Computed values

Q: What does PBE give for VNb3N4 [R-3m]?
A: The volume is 10.3 Å³ per atom.

Task: estimate the PET-OMat-S (machine-learned potential) result for Ti2Mo2CN [I-4m2].
Answer: volume 12.8 Å³ per atom

Task: estimate the PBE result for Au4PbGeP4 [Amm2] (+1.5% biaxial strain in the (010) plane).
Answer: volume 21.3 Å³ per atom

Task: estimate the PBE result for BaLa3P3S [P-6m2].
Answer: volume 33.6 Å³ per atom

Q: What does SevenNet-0 (machine-learned potential) give for NaMo3Se3 [P6_3/m] (biaxially strained by -1% in the (11-20) plane)?
A: The volume is 21.5 Å³ per atom.

Experimentally, BiSCl (Pnma) has a volume of 25.79 Å³/atom (diffraction).
Task: estimate the CHGNet 0.3.0+D3(BJ) (machine-learned potential) result for demicheleite-(Cl) (BiSCl) [Pnma] (remark: doubtful: it relaxed to a cell whose proportions differ from the given one's by over 8%).
Answer: volume 23.6 Å³ per atom

Task: estimate the CHGNet 0.3.0 (machine-learned potential) result for MnN [P63mc] (+2% biaxial strain in the (0001) plane).
Answer: volume 9.9 Å³ per atom

Measurements on Pd (Fm-3m) find a volume of 14.75 Å³/atom (diffraction).
Q: What does EAM (force field) give for Pd [Fm-3m]?
A: The volume is 14.7 Å³ per atom.